Simulation summary

Hf2ZrGeO8 (I-4), temperature: 300 | Boltzmann equation in PET-MAD (on a structure that the potential relaxed and DFT didn't) | average phonon thermal conductivity at 300 K from Boltzmann transport with an ML potential: 3.80 W/m-K | largest principal value of the lattice thermal conductivity tensor at 300 K (machine learning interatomic potential, phonon BTE): 4.20 W/m-K | lattice contribution to the thermal conductivity at 300 K, minimized over direction (Boltzmann equation, ML interatomic potential): 3.00 W/m-K | anisotropy factor κ_lat(max)/κ_lat(min) at T = 300 K from the BTE with MLIP force constants: 1.40 | orientation-averaged phonon thermal conductivity at 300 K excluding phonon-isotope scattering (BTE with MLIP force constants): 3.80 W/m-K | mean relative phonon linewidth at 300 K (BTE, machine-learning potential): 2.4 %
CsAgO (I4/mmm, No. 139), temperature: 300 | Boltzmann equation in PET-MAD, on a structure that the potential relaxed and DFT didn't | average phonon thermal conductivity at 300 K from Boltzmann transport with an ML potential: 1.00 W/m-K | largest principal value of the lattice thermal conductivity tensor at 300 K (machine learning interatomic potential, phonon BTE): 1.16 W/m-K | lattice contribution to the thermal conductivity at 300 K, minimized over direction (Boltzmann equation, ML interatomic potential): 0.93 W/m-K | anisotropy factor κ_lat(max)/κ_lat(min) at T = 300 K from the BTE with MLIP force constants: 1.25 | orientation-averaged phonon thermal conductivity at 300 K excluding phonon-isotope scattering (BTE with MLIP force constants): 1.00 W/m-K | mean relative phonon linewidth at 300 K (BTE, machine-learning potential): 4.5 %
ZnSc2O4 (R3m, No. 160), temperature: 300 | Boltzmann equation in PET-MAD, on a structure that the potential relaxed and DFT didn't | average phonon thermal conductivity at 300 K from Boltzmann transport with an ML potential: 7.32 W/m-K | largest principal value of the lattice thermal conductivity tensor at 300 K (machine learning interatomic potential, phonon BTE): 7.91 W/m-K | lattice contribution to the thermal conductivity at 300 K, minimized over direction (Boltzmann equation, ML interatomic potential): 6.15 W/m-K | anisotropy factor κ_lat(max)/κ_lat(min) at T = 300 K from the BTE with MLIP force constants: 1.29 | orientation-averaged phonon thermal conductivity at 300 K excluding phonon-isotope scattering (BTE with MLIP force constants): 7.40 W/m-K | mean relative phonon linewidth at 300 K (BTE, machine-learning potential): 3.5 %
Ba3Co(CN)3 (P63/m, No. 176), temperature: 300 | Boltzmann equation in PET-MAD, on a structure that the potential relaxed and DFT didn't | average phonon thermal conductivity at 300 K from Boltzmann transport with an ML potential: 1.83 W/m-K | largest principal value of the lattice thermal conductivity tensor at 300 K (machine learning interatomic potential, phonon BTE): 3.12 W/m-K | lattice contribution to the thermal conductivity at 300 K, minimized over direction (Boltzmann equation, ML interatomic potential): 1.19 W/m-K | anisotropy factor κ_lat(max)/κ_lat(min) at T = 300 K from the BTE with MLIP force constants: 2.62 | orientation-averaged phonon thermal conductivity at 300 K excluding phonon-isotope scattering (BTE with MLIP force constants): 1.84 W/m-K | mean relative phonon linewidth at 300 K (BTE, machine-learning potential): 6.2 %
MgCl2 (P42/mnm, No. 136), temperature: 300 | Boltzmann equation in PET-MAD (on a structure that the potential relaxed and DFT didn't) | average phonon thermal conductivity at 300 K from Boltzmann transport with an ML potential: 3.81 W/m-K
LaVO4 (P21/c, No. 14), temperature: 300 | Boltzmann equation in PET-MAD, on a structure that the potential relaxed and DFT didn't | average phonon thermal conductivity at 300 K from Boltzmann transport with an ML potential: 2.04 W/m-K | largest principal value of the lattice thermal conductivity tensor at 300 K (machine learning interatomic potential, phonon BTE): 2.33 W/m-K | lattice contribution to the thermal conductivity at 300 K, minimized over direction (Boltzmann equation, ML interatomic potential): 1.83 W/m-K | anisotropy factor κ_lat(max)/κ_lat(min) at T = 300 K from the BTE with MLIP force constants: 1.28 | orientation-averaged phonon thermal conductivity at 300 K excluding phonon-isotope scattering (BTE with MLIP force constants): 2.04 W/m-K | mean relative phonon linewidth at 300 K (BTE, machine-learning potential): 3.3 %
BiScO4 (Cmmm, No. 65), temperature: 300 | Boltzmann equation in PET-MAD, on a structure that the potential relaxed and DFT didn't | average phonon thermal conductivity at 300 K from Boltzmann transport with an ML potential: 21.52 W/m-K | largest principal value of the lattice thermal conductivity tensor at 300 K (machine learning interatomic potential, phonon BTE): 30.51 W/m-K | lattice contribution to the thermal conductivity at 300 K, minimized over direction (Boltzmann equation, ML interatomic potential): 14.16 W/m-K | anisotropy factor κ_lat(max)/κ_lat(min) at T = 300 K from the BTE with MLIP force constants: 2.15 | orientation-averaged phonon thermal conductivity at 300 K excluding phonon-isotope scattering (BTE with MLIP force constants): 21.53 W/m-K | mean relative phonon linewidth at 300 K (BTE, machine-learning potential): 1.3 %
RbSc5Te8 (C2/m), temperature: 300 | Boltzmann equation in PET-MAD, on a structure that the potential relaxed and DFT didn't | average phonon thermal conductivity at 300 K from Boltzmann transport with an ML potential: 0.85 W/m-K | largest principal value of the lattice thermal conductivity tensor at 300 K (machine learning interatomic potential, phonon BTE): 1.20 W/m-K | lattice contribution to the thermal conductivity at 300 K, minimized over direction (Boltzmann equation, ML interatomic potential): 0.57 W/m-K | anisotropy factor κ_lat(max)/κ_lat(min) at T = 300 K from the BTE with MLIP force constants: 2.11 | orientation-averaged phonon thermal conductivity at 300 K excluding phonon-isotope scattering (BTE with MLIP force constants): 0.86 W/m-K | mean relative phonon linewidth at 300 K (BTE, machine-learning potential): 3.8 %
NaCoO2 (P63/mmc, No. 194), temperature: 300 | Boltzmann equation in PET-MAD, on a structure that the potential relaxed and DFT didn't | average phonon thermal conductivity at 300 K from Boltzmann transport with an ML potential: 34.78 W/m-K | largest principal value of the lattice thermal conductivity tensor at 300 K (machine learning interatomic potential, phonon BTE): 47.84 W/m-K | lattice contribution to the thermal conductivity at 300 K, minimized over direction (Boltzmann equation, ML interatomic potential): 8.65 W/m-K | anisotropy factor κ_lat(max)/κ_lat(min) at T = 300 K from the BTE with MLIP force constants: 5.53 | orientation-averaged phonon thermal conductivity at 300 K excluding phonon-isotope scattering (BTE with MLIP force constants): 34.80 W/m-K | mean relative phonon linewidth at 300 K (BTE, machine-learning potential): 0.8 %; vs lab value: NaCoO2 (R-3m): thermal conductivity = 37 W/(m K) (in the basal plane, 300 K)
Cs2PdAs2 (Cmcm, No. 63), temperature: 300 | Boltzmann equation in PET-OMAD, on a structure that the potential relaxed and DFT didn't | average phonon thermal conductivity at 300 K from Boltzmann transport with an ML potential: 0.47 W/m-K | largest principal value of the lattice thermal conductivity tensor at 300 K (machine learning interatomic potential, phonon BTE): 0.63 W/m-K | lattice contribution to the thermal conductivity at 300 K, minimized over direction (Boltzmann equation, ML interatomic potential): 0.33 W/m-K | anisotropy factor κ_lat(max)/κ_lat(min) at T = 300 K from the BTE with MLIP force constants: 1.88 | orientation-averaged phonon thermal conductivity at 300 K excluding phonon-isotope scattering (BTE with MLIP force constants): 0.48 W/m-K | mean relative phonon linewidth at 300 K (BTE, machine-learning potential): 5.6 %
RbGaBr2F2 (P4/mmm), temperature: 300 | Boltzmann equation in PET-MAD, on a structure that the potential relaxed and DFT didn't | average phonon thermal conductivity at 300 K from Boltzmann transport with an ML potential: 3.22 W/m-K | largest principal value of the lattice thermal conductivity tensor at 300 K (machine learning interatomic potential, phonon BTE): 3.83 W/m-K | lattice contribution to the thermal conductivity at 300 K, minimized over direction (Boltzmann equation, ML interatomic potential): 1.99 W/m-K | anisotropy factor κ_lat(max)/κ_lat(min) at T = 300 K from the BTE with MLIP force constants: 1.92 | orientation-averaged phonon thermal conductivity at 300 K excluding phonon-isotope scattering (BTE with MLIP force constants): 3.24 W/m-K | mean relative phonon linewidth at 300 K (BTE, machine-learning potential): 3.3 %
NaCuRe2N4 (R-3m, No. 166), temperature: 300 | Boltzmann equation in PET-MAD (on a structure that the potential relaxed and DFT didn't) | average phonon thermal conductivity at 300 K from Boltzmann transport with an ML potential: 62.10 W/m-K | orientation-averaged phonon thermal conductivity at 300 K excluding phonon-isotope scattering (BTE with MLIP force constants): 66.10 W/m-K | mean relative phonon linewidth at 300 K (BTE, machine-learning potential): 0.7 % | κ-weighted median phonon MFP (MLIP, BTE, 300 K): 121.9 nm